Computed values

Gd2Si4CN6 (P21/c) was studied in PBEsol ΔSCF, scaled to measurement, where its estimated E_abs (Ce³⁺, lowest 4f→5d) equals 2.62 eV. Within r²SCAN+U ΔSCF, scaled to measurement, YAlSe3 (P21/c) is found to have an estimated E_abs (Ce³⁺, lowest 4f→5d) of 2.54 eV. KNa2GdBr6 (R3) was studied in r²SCAN+U ΔSCF, scaled to measurement, where its estimated E_abs (Ce³⁺, lowest 4f→5d) equals 3.55 eV. Within r²SCAN+U ΔSCF, scaled to measurement, LaYO2(O2) (Cm) is found to have an estimated E_abs (Ce³⁺, lowest 4f→5d) of 2.98 eV. Sr2AlO3Br (P21/c) was studied in r²SCAN+U ΔSCF, scaled to measurement, where its estimated E_abs (Ce³⁺, lowest 4f→5d) equals 3.36 eV. Ca2HfO4 (Pbca) was studied in PBEsol ΔSCF, scaled to measurement, where its estimated E_abs (Ce³⁺, lowest 4f→5d) equals 3.21 eV. Within PBEsol ΔSCF, scaled to measurement, K2CaH4 (I4/mmm) is found to have an estimated E_abs (Ce³⁺, lowest 4f→5d) of 1.85 eV. Gd(OH)2Cl (P21/m) was studied in PBEsol ΔSCF, scaled to measurement, where its estimated E_abs (Ce³⁺, lowest 4f→5d) equals 3.92 eV. Within PBEsol ΔSCF, scaled to measurement, calcium ferrite-type CaAl2O4 (Pnma) is found to have an estimated E_abs (Ce³⁺, lowest 4f→5d) of 2.62 eV. Within PBEsol ΔSCF, scaled to measurement, Y3O4Cl (Cmcm) is found to have an estimated E_abs (Ce³⁺, lowest 4f→5d) of 3.32 eV. SrHgSiS4 (Ama2) was studied in PBEsol ΔSCF, scaled to measurement, where its estimated E_abs (Ce³⁺, lowest 4f→5d) equals 3.26 eV. Within PBEsol ΔSCF, scaled to measurement, Ba3Ta2O8 (R-3m) (remark: in a strongly distorted host) is found to have an estimated E_abs (Ce³⁺, lowest 4f→5d) of 3.59 eV. NaYP2O7 (P21) was studied in r²SCAN+U ΔSCF, scaled to measurement, where its estimated E_abs (Ce³⁺, lowest 4f→5d) equals 4.10 eV. Ba2LaSbO6 (R-3) was studied in r²SCAN+U ΔSCF, scaled to measurement, where its estimated E_abs (Ce³⁺, lowest 4f→5d) equals 3.28 eV. Within r²SCAN+U ΔSCF, scaled to measurement, Y3Al5O12 garnet is found to have an estimated E_abs (Ce³⁺, lowest 4f→5d) of 2.66 eV. Within PBEsol ΔSCF, scaled to measurement, LaAg(CO3)2 (C2/c) is found to have an estimated E_abs (Ce³⁺, lowest 4f→5d) of 3.72 eV. Within r²SCAN+U ΔSCF, scaled to measurement, BaAlH5 (Pna21) is found to have an estimated E_abs (Ce³⁺, lowest 4f→5d) of 3.37 eV. Within r²SCAN+U ΔSCF, scaled to measurement, BaSc2O4 (C2/c) is found to have an estimated E_abs (Ce³⁺, lowest 4f→5d) of 3.70 eV. Within PBEsol ΔSCF, scaled to measurement, NaGdSe2 (R-3m) is found to have an estimated E_abs (Ce³⁺, lowest 4f→5d) of 2.72 eV. Within PBEsol ΔSCF, scaled to measurement, BaCaZnS3 (Pnma) is found to have an estimated E_abs (Ce³⁺, lowest 4f→5d) of 2.92 eV. Within r²SCAN+U ΔSCF, scaled to measurement, Cs2NaGdCl6 (Fm-3m) is found to have an estimated E_abs (Ce³⁺, lowest 4f→5d) of 3.59 eV. Within r²SCAN+U ΔSCF, scaled to measurement, K2NiF4-type Ca2SiO4 (I4/mmm) is found to have an estimated E_abs (Ce³⁺, lowest 4f→5d) of 3.44 eV. Within r²SCAN+U ΔSCF, scaled to measurement, Ni2In-type CaF2 (remark: in a strongly distorted host) is found to have an estimated E_abs (Ce³⁺, lowest 4f→5d) of 5.05 eV. Within r²SCAN+U ΔSCF, scaled to measurement, BaZnSiO4 (P63) is found to have an estimated E_abs (Ce³⁺, lowest 4f→5d) of 3.73 eV. TlSrVO4 (P212121) was studied in PBEsol ΔSCF, scaled to measurement, where its estimated E_abs (Ce³⁺, lowest 4f→5d) equals 3.34 eV. SrGaTaO5 (C2/c) was studied in r²SCAN+U ΔSCF, scaled to measurement, where its estimated E_abs (Ce³⁺, lowest 4f→5d) equals 3.65 eV. Sr2Y2Hf2O9 (P-3c1) (site: Sr) was studied in PBEsol ΔSCF, scaled to measurement, where its estimated E_abs (Ce³⁺, lowest 4f→5d) equals 2.84 eV. Within r²SCAN+U ΔSCF, scaled to measurement, Na3GdI2Br4 (C2) is found to have an estimated E_abs (Ce³⁺, lowest 4f→5d) of 3.39 eV. Within r²SCAN+U ΔSCF, scaled to measurement, orthorhombic LaYO3 is found to have an estimated E_abs (Ce³⁺, lowest 4f→5d) of 3.80 eV.